Simulation summary

formula, space group, method, remark, result, experiment
BaCuCoF₆, "C2, monoclinic", DFT-HSE06, -, theoretical smallest direct gap 3.56 eV, -
AcRuTlH₆, "P3m1, trigonal", DFT-r2SCAN, -, theoretical smallest direct gap 2.16 eV; theoretical band gap in the presence of spin-orbit coupling 2.02 eV, -
BaSnH₂Cl₈, "P1̄, triclinic", DFT-HSE06, -, theoretical smallest direct gap 4.09 eV; theoretical band gap in the presence of spin-orbit coupling 3.97 eV; theoretical direct band gap with SOC 4.09 eV, -
CsNdMo₂O₈, "P3̄m1, trigonal", DFT-HSE06, 4f levels left out, theoretical smallest direct gap 5.60 eV, -
YBi₂O₄Cl, "P4/mmm, tetragonal", DFT-HSE06, -, theoretical smallest direct gap 2.79 eV; theoretical band gap in the presence of spin-orbit coupling 2.20 eV; theoretical direct band gap with SOC 2.61 eV, "band gap = 2.5 eV (powder, diffuse reflectance)"
Ba3In2Sb4, Pnnm, DFT-HSE06, -, theoretical smallest direct gap 0.47 eV; theoretical band gap in the presence of spin-orbit coupling 0.27 eV; theoretical direct band gap with SOC 0.27 eV, -
CsBSe₂, "C2/c, monoclinic", DFT-HSE06, -, theoretical smallest direct gap 3.55 eV; theoretical band gap in the presence of spin-orbit coupling 3.29 eV, -
Ag₂MgBr₄, "I4̄2m, tetragonal", DFT-HSE06, -, theoretical smallest direct gap 3.49 eV; theoretical band gap in the presence of spin-orbit coupling 3.43 eV, -
TlZnVF₆, "Imma, orthorhombic", DFT-HSE06, -, theoretical smallest direct gap 3.70 eV; theoretical band gap in the presence of spin-orbit coupling 3.67 eV, -
ordered In₁.₅Al₀.₅F₃, "Fm3̄m, cubic", DFT-HSE06, -, theoretical smallest direct gap 3.32 eV; theoretical band gap in the presence of spin-orbit coupling 2.98 eV, -
AlSbO3, P212121, r2SCAN+rVV10, -, theoretical smallest direct gap 4.42 eV; theoretical band gap in the presence of spin-orbit coupling 4.34 eV, -
Fr₃AmF₈, "I4/mmm, tetragonal", DFT-HSE06, -, theoretical smallest direct gap 2.35 eV, -
CdGaSbTe, "R3m, rhombohedral", GW (G0W0@r2SCAN), -, theoretical smallest direct gap 0.73 eV; Z(VBM) 0.74; renormalisation factor Z at the conduction-band minimum 0.75; theoretical band gap in the presence of spin-orbit coupling 0.49 eV; theoretical direct band gap with SOC 0.49 eV, -
YZnPO, "R3̄m, rhombohedral", GW (G0W0@r2SCAN), -, theoretical smallest direct gap 2.23 eV; Z(VBM) 0.78; renormalisation factor Z at the conduction-band minimum 0.81; theoretical band gap in the presence of spin-orbit coupling 2.15 eV; theoretical direct band gap with SOC 2.21 eV, -
Sr₃LaTa₃O₁₂, "R3m, rhombohedral", DFT-HSE06, -, theoretical smallest direct gap 4.79 eV; theoretical band gap in the presence of spin-orbit coupling 4.68 eV; theoretical direct band gap with SOC 4.68 eV, -
BaAgInP₂, "C2/m, monoclinic", DFT-HSE06, -, theoretical smallest direct gap 0.83 eV; theoretical band gap in the presence of spin-orbit coupling 0.65 eV, -